Calculated properties

Within PBEsol+SOC, hcp Co in P63/mmc (+1% uniaxial strain along [1-100]) is found to have a net magnetization of 1.6 μ_B/atom. In the lab, unstrained Co (P63/mmc) shows a saturation moment per atom of 1.72 μB (single crystal, Magnetization curves down to 2.4 K). tetragonal Sr2Fe2OS2Br2 in I4/mmm, tetragonal was studied in DFT-PBEsol, where its net magnetization equals 0.8 μ_B/atom. Within PBEsol+SOC, orthorhombic VPd3Au2 in Cmmm, orthorhombic (remark: not the ground state) is found to have a net magnetization of 0.3 μ_B/atom. cubic Co3Ge in Pm-3m, cubic was studied in WC, where its net magnetization equals 0.8 μ_B/atom. Within BEEF-vdW, rhombohedral LaFeO3 ((0001)-plane biaxial strain: +1.2%) is found to have a net magnetization of 0.8 μ_B/atom. Measurements on unstrained LaFeO3 (orthorhombic perovskite, Pnma) find a saturation moment per atom of 0.0088 μB (single crystal, in a saturating field, weak ferromagnetic moment of canted antiferromagnet). rhombohedral Zr2VMn in R-3m, rhombohedral was studied in DFT-r2SCAN, where its net magnetization equals 0.8 μ_B/atom. AcCuTeO6 in P312 (+3.6% shear strain between [11-20] and [0001]) was studied in DFT-r2SCAN, where its net magnetization equals 0.2 μ_B/atom. Within optB86b-vdW, Cu3Au-type Mn3Ge ((001)-plane biaxial strain: +2%, cell clamped out of plane) is found to have a net magnetization of 1.3 μ_B/atom. In experiments on unstrained Mn3Ge (D0_22, I4/mmm), the saturation moment per atom is 0.23 μB (298 K, composition Mn3.4Ge). tetragonal Sr2K2NiO2Te2 in I4/mmm, tetragonal was studied in DFT-PBEsol (remark: not the ground state), where its net magnetization equals 0.1 μ_B/atom. monoclinic Nb3Fe in C2/m, monoclinic was studied in DFT-PBEsol, where its net magnetization equals 0.1 μ_B/atom. Fe3Cu in P63/mmc was studied in DFT-r2SCAN, where its net magnetization equals 2.1 μ_B/atom. orthorhombic MnIrRhSn in Pmmm, orthorhombic was studied in MS-B86bl (remark: not the ground state), where its net magnetization equals 1.1 μ_B/atom. L12-ordered Fe3Pt ((111)-plane biaxial strain: +1.5%) was studied in DFT (LDA), where its net magnetization equals 2.0 μ_B/atom. Experiment gives unstrained Fe3Pt (Cu3Au type, Pm-3m) a saturation moment per atom of 2.24 μB (0 K, ordered state). trigonal NbVS3Te in P3m1, trigonal was studied in HSE06+D3(BJ), where its net magnetization equals 0.0 μ_B/atom. tetragonal CsLiMnTe2 in I-4m2, tetragonal ((001)-plane biaxial strain: -0.8%) was studied in DFT-HSE06 (remark: not the ground state), where its net magnetization equals 1.0 μ_B/atom. trigonal SrRuTeO6 in P312, trigonal (pressure: 20 GPa) was studied in DFT-PBEsol, where its net magnetization equals 0.2 μ_B/atom. rhombohedral VGaF6 in R-3, rhombohedral ((0001)-plane biaxial strain: +2.25%) was studied in HSE12s, where its net magnetization equals 0.2 μ_B/atom. FeBe3 in P4/mmm was studied in rVV10 (remark: not the ground state), where its net magnetization equals 0.0 μ_B/atom. Within DFT-r2SCAN, NiY2SiO6 in R-3 is found to have a net magnetization of 0.2 μ_B/atom. Within DFT (LDA), trigonal Li3TbBi2 in P-3m1, trigonal is found to have a net magnetization of 1.0 μ_B/atom. Within DFT-PBEsol, tetragonal MoCuAl2 in P4/mmm, tetragonal is found to have a net magnetization of 0.0 μ_B/atom. Within DFT-r2SCAN, trigonal BaOsRuO6 in P312, trigonal (remark: doubtful) is found to have a net magnetization of 0.0 μ_B/atom. rhombohedral Ge2RuNbO6 in R3, rhombohedral was studied in DFT-PBEsol, where its net magnetization equals 0.0 μ_B/atom. Within DFT-HSE06, tetragonal YBaCuFeO5 in P4mm, tetragonal (+1% axial strain in the [001] direction) (remark: not the ground state; doubtful: the run may have ended in a false, metastable or unconverged electronic or spin state) is found to have a net magnetization of 0.6 μ_B/atom. Within DFT (LDA), Ni5Ag in P4/mmm is found to have a net magnetization of 0.5 μ_B/atom. corundum-type V2O3 was studied in PBEsol+SOC, where its net magnetization equals 0.5 μ_B/atom. tetragonal MgCu2VTe4 in I-42m, tetragonal was studied in r2SCAN+rVV10, where its net magnetization equals 0.1 μ_B/atom. Within rVV10+U, rhombohedral CoNbO3 in R-3, rhombohedral is found to have a net magnetization of 0.0 μ_B/atom. orthorhombic FrMnBr2Cl in Cmcm, orthorhombic was studied in DFT-HSE06 (remark: not the ground state), where its net magnetization equals 1.0 μ_B/atom. Within DFT-r2SCAN, tetragonal NbRuCo2 in P4/mmm, tetragonal (lattice fixed to that of VRuCo2) is found to have a net magnetization of 0.0 μ_B/atom. tetragonal Ti3Cu2Zn in P4/mmm, tetragonal was studied in DFT-PBEsol, where its net magnetization equals 0.2 μ_B/atom. Within LDA+SOC, tetragonal Fe5Ni in P4/mmm, tetragonal (under uniaxial strain of +3% in the [001] direction, other dimensions fixed) (remark: not the ground state) is found to have a net magnetization of 2.1 μ_B/atom.